Calculations on YbNi2Si2 [I4/mmm] with HSE06 yield a V/N of 15 Å3/atom.
Calculations on Mg4ZnO5 [R-3m] with PBEsol yield a V/N of 9 Å3/atom.
With r2SCAN, we obtain for double perovskite TaScBa2O6 a V/N of 14 Å3/atom.
Calculations on Sc5Al3N8 [R-3m] with PET-MAD-S 1.6 (machine-learned potential) yield a V/N of 10 Å3/atom.
In experiments on Mg2SiO4 (Fd-3m), the volume is 9.36 Å³/atom (diffraction). With rigid-ion Morse (force field), we obtain for Mg2SiO4 [Fd-3m] a V/N of 10 Å3/atom.
With HSE06, we obtain for Pt2NaS3 [No. 166] a V/N of 21 Å3/atom.
With r2SCAN+SOC, we obtain for RuIr3 [Cmmm] a V/N of 14 Å3/atom.
Calculations on AlZr6N [No. 148] with PBEsol yield a V/N of 19 Å3/atom.